Computed values

Crystal  Space group  Case  measured  Method  Remark  Result
NiPt3La4  No. 25  neutral Ni self-interstitial (Ni_i), 32-atom host supercell  -  HSE06  -  near-Fermi-level density of states (DOS, window half-width ≈ 0.4 eV) 0.612 states/eV per atom
Rh3W  No. 194  Pd on the Rh site (PdRh), substitution level 1/18  -  r2SCAN  doubtful: the average over energy may be far from the value at the Fermi level itself, and can even change the other way  near-Fermi-level density of states (DOS, window half-width ≈ 0.4 eV) 0.693 states/eV per atom
V7Ti  No. 166  neutral vanadium vacancy (Vac_V) (next to 1 Ti and 7 V), 32-atom host supercell  -  r2SCAN  -  near-Fermi-level density of states (DOS, window half-width ≈ 0.4 eV) 1.464 states/eV per atom
MoNi14Ge  P4/mmm  neutral Ni vacancy (site 4 of 5), 32-atom cell  -  r2SCAN  -  near-Fermi-level density of states (DOS, window half-width ≈ 0.4 eV) 0.980 states/eV per atom; spin polarization near EF -46.77 %; total magnetic moment per cell 11.29 Bohr magnetons; maximum spin magnetic moment on a single atom 0.900 Bohr magnetons
MoZn3  Pm-3m  neutral C interstitial, 32-atom cell  -  r2SCAN+SOC  -  near-Fermi-level density of states (DOS, window half-width ≈ 0.4 eV) 0.265 states/eV per atom
Zr2VSe6  -  Br substituting for Se in a sheet, 1 in 24  -  PBEsol  -  near-Fermi-level density of states (DOS, window half-width ≈ 0.4 eV) 0.437 states/eV per atom; spin polarization near EF 69.10 %; maximum spin magnetic moment on a single atom 1.286 Bohr magnetons
Cu2BaO3  No. 65  neutral Cu self-interstitial (Cu_i), 36-atom host supercell  -  LDA  -  near-Fermi-level density of states (DOS, window half-width ≈ 0.4 eV) 0.312 states/eV per atom
InPd3Ba2  No. 166  -  -  PBEsol  -  near-Fermi-level density of states (DOS, window half-width ≈ 0.4 eV) 0.572 states/eV per atom
ZrCuGa  Imm2  -  -  PBEsol  -  near-Fermi-level density of states (DOS, window half-width ≈ 0.4 eV) 0.641 states/eV per atom
Al3Pd7  No. 2  In on the Al site (InAl) (10-fold site), substitution level 1/9  -  PBEsol  -  near-Fermi-level density of states (DOS, window half-width ≈ 0.4 eV) 0.323 states/eV per atom
Al5Ba3  No. 194  -  -  PBEsol+D3(BJ)  -  near-Fermi-level density of states (DOS, window half-width ≈ 0.4 eV) 0.504 states/eV per atom
SnAg3Ba  No. 107  Cd on the Ag site (CdAg) (5-fold site), substitution level 1/15  -  r2SCAN  doubtful: the average over energy may be far from the value at the Fermi level itself, and can even change the other way  near-Fermi-level density of states (DOS, window half-width ≈ 0.4 eV) 0.386 states/eV per atom
La4AlSn3  Pmm2  -  -  r2SCAN+SOC  -  near-Fermi-level density of states (DOS, window half-width ≈ 0.4 eV) 0.790 states/eV per atom
InSc2Mg  No. 225  Ca on the Mg site (CaMg), substitution level 1/8  -  SG4  -  near-Fermi-level density of states (DOS, window half-width ≈ 0.4 eV) 0.889 states/eV per atom
1T-NbS2  No. 164  O on the S site (OS), substitution level 1/18  -  HSE06+D3(BJ)  -  near-Fermi-level density of states (DOS, window half-width ≈ 0.4 eV) 0.355 states/eV per atom
NiMgSi3  No. 12  -  -  r2SCAN  -  near-Fermi-level density of states (DOS, window half-width ≈ 0.4 eV) 0.230 states/eV per atom
Al5CuTi  No. 160  Mn on the Ti site (MnTi), substitution level 1/4  -  r2SCAN  -  near-Fermi-level density of states (DOS, window half-width ≈ 0.4 eV) 0.495 states/eV per atom; spin polarization near EF -9.31 %; total magnetic moment per cell 0.403 Bohr magnetons; maximum spin magnetic moment on a single atom 3.317 Bohr magnetons
Pt3Mo7W2  No. 6  Ti on the Mo site (TiMo) (site 3 of 4), substitution level 1/14  -  PBEsol  -  near-Fermi-level density of states (DOS, window half-width ≈ 0.4 eV) 0.870 states/eV per atom
MnSc6As2  No. 189  neutral H interstitial (H_i), 27-atom host supercell  -  PBEsol  -  near-Fermi-level density of states (DOS, window half-width ≈ 0.4 eV) 0.868 states/eV per atom
La8Ge3AsTe4  No. 166  neutral Te vacancy (VTe) (site 2 of 2), 32-atom host supercell  -  r2SCAN+rVV10  -  near-Fermi-level density of states (DOS, window half-width ≈ 0.4 eV) 0.365 states/eV per atom
SnScGe2  No. 63  -  -  LDA  -  near-Fermi-level density of states (DOS, window half-width ≈ 0.4 eV) 0.512 states/eV per atom
NiCo2Mo  No. 119  -  -  r2SCAN  -  near-Fermi-level density of states (DOS, window half-width ≈ 0.4 eV) 0.755 states/eV per atom; spin polarization near EF -5.91 %; maximum spin magnetic moment on a single atom 1.438 Bohr magnetons
theta-CuAl2  -  Nb on the Cu site (NbCu), 6.25% Nb-doped  -  PBEsol  -  near-Fermi-level density of states (DOS, window half-width ≈ 0.4 eV) 0.373 states/eV per atom
SnMn3  No. 194  -  ordered moment 3 μB (for Mn, by neutron diffraction)  LDA  -  near-Fermi-level density of states (DOS, window half-width ≈ 0.4 eV) 1.268 states/eV per atom; spin polarization near EF 19.48 %; maximum spin magnetic moment on a single atom 1.829 Bohr magnetons
theta-TaN  No. 187  Sc on the Ta site (ScTa), substitution level 1/18  -  r2SCAN-L  -  near-Fermi-level density of states (DOS, window half-width ≈ 0.4 eV) 0.270 states/eV per atom
CaLaNi4In2  Pmm2  neutral Ni-on-Ca antisite, 32-atom cell  -  r2SCAN  -  near-Fermi-level density of states (DOS, window half-width ≈ 0.4 eV) 0.759 states/eV per atom
AlTa2MoC3  No. 8  -  -  PBEsol  -  near-Fermi-level density of states (DOS, window half-width ≈ 0.4 eV) 0.370 states/eV per atom
Ti4Co7Ge6  Im-3m  Au substituting for Co (4-fold site), 1 in 14  -  N12  -  near-Fermi-level density of states (DOS, window half-width ≈ 0.4 eV) 0.888 states/eV per atom
Al5W2Ti  No. 123  neutral Ti vacancy (VTi), 32-atom host supercell  -  r2SCAN+SOC  -  near-Fermi-level density of states (DOS, window half-width ≈ 0.4 eV) 0.482 states/eV per atom
AlZnCuBa  No. 160  neutral antisite Zn on the Cu sublattice (ZnCu), 32-atom host supercell  -  r2SCAN+D3(BJ)  -  near-Fermi-level density of states (DOS, window half-width ≈ 0.4 eV) 0.528 states/eV per atom
Zn2Au2LaLi  No. 12  -  -  r2SCAN  -  near-Fermi-level density of states (DOS, window half-width ≈ 0.4 eV) 0.503 states/eV per atom; polycrystalline shear modulus in the Voigt-Reuss-Hill approximation 20.43 GPa; isotropic Young's modulus in the Voigt–Reuss–Hill (VRH) scheme 56.41 GPa; Poisson's ratio (Voigt–Reuss–Hill average) 0.381; polycrystalline P-wave velocity 3.364 km s⁻¹; transverse sound velocity vt of the polycrystalline aggregate 1.477 km s⁻¹
ordered In2Si0.5Ge0.5O  No. 5  -  -  optB88-vdW  doubtful: the average over energy may be far from the value at the Fermi level itself, and can even change the other way  near-Fermi-level density of states (DOS, window half-width ≈ 0.4 eV) 0.148 states/eV per atom